{"compound": "L12 CrPt3", "space_group": "#221", "system": "+0.75% biaxial strain parallel to (001)", "method": "r2SCAN", "lowest optical phonon frequency at Γ (imaginary shown as negative) [cm-1]": 115.4}
{"compound": "MgTa2O6", "space_group": "P42/mnm", "system": "+1.6% uniaxial strain along [110]", "method": "PBEsol", "lowest optical phonon frequency at Γ (imaginary shown as negative) [cm-1]": 16.93}
{"compound": "Ca2NiPtIn4", "space_group": "#38", "method": "PBEsol", "lowest optical phonon frequency at Γ (imaginary shown as negative) [cm-1]": 73.73}
{"compound": "Y2SiS", "space_group": "P4/mmm", "method": "LDA", "lowest optical phonon frequency at Γ (imaginary shown as negative) [cm-1]": 112.6}
{"compound": "Sr2CuO3", "space_group": "#71", "system": "+2% biaxial strain parallel to (010)", "method": "PET-OMAD-S (machine-learned potential)", "lowest optical phonon frequency at Γ (imaginary shown as negative) [cm-1]": 111.9}
{"compound": "Sn2HfGeN4", "space_group": "#8", "system": "ε = +3% along [010], all other strain components zero", "method": "PBEsol", "lowest optical phonon frequency at Γ (imaginary shown as negative) [cm-1]": 74.24, "mean electronic dielectric constant ε∞": 9.570, "n_avg (long-wavelength limit, mean over directions)": 3.094}
{"compound": "NbZr2CN2", "space_group": "Imm2", "method": "PBEsol", "lowest optical phonon frequency at Γ (imaginary shown as negative) [cm-1]": 166.4}
{"compound": "AgTaO3", "space_group": "#12", "method": "r2SCAN", "lowest optical phonon frequency at Γ (imaginary shown as negative) [cm-1]": 34.41, "mean electronic dielectric constant ε∞": 4.695, "n_avg (long-wavelength limit, mean over directions)": 2.167}
{"compound": "ramsdellite TiO2", "method": "r2SCAN", "lowest optical phonon frequency at Γ (imaginary shown as negative) [cm-1]": 57.80, "mean electronic dielectric constant ε∞": 5.729, "n_avg (long-wavelength limit, mean over directions)": 2.393, "observed": "TiO2 (P42/mnm): electronic permittivity 6.34 (average over crystal directions); TiO2 (anatase, I41/amd): refractive index 2.55 (in air)"}
{"compound": "CoNiCuAl2", "space_group": "#156", "system": "[0001]–[1-100] shear strain: +4.5%", "method": "EAM (force field)", "lowest optical phonon frequency at Γ (imaginary shown as negative) [cm-1]": 108.8}
{"compound": "SrPdGe3", "space_group": "#107", "system": "external pressure of 5 GPa", "method": "PBEsol", "lowest optical phonon frequency at Γ (imaginary shown as negative) [cm-1]": 97.52}
{"compound": "PdAg3Zn4", "space_group": "P4/mmm", "method": "r2SCAN", "lowest optical phonon frequency at Γ (imaginary shown as negative) [cm-1]": 61.88}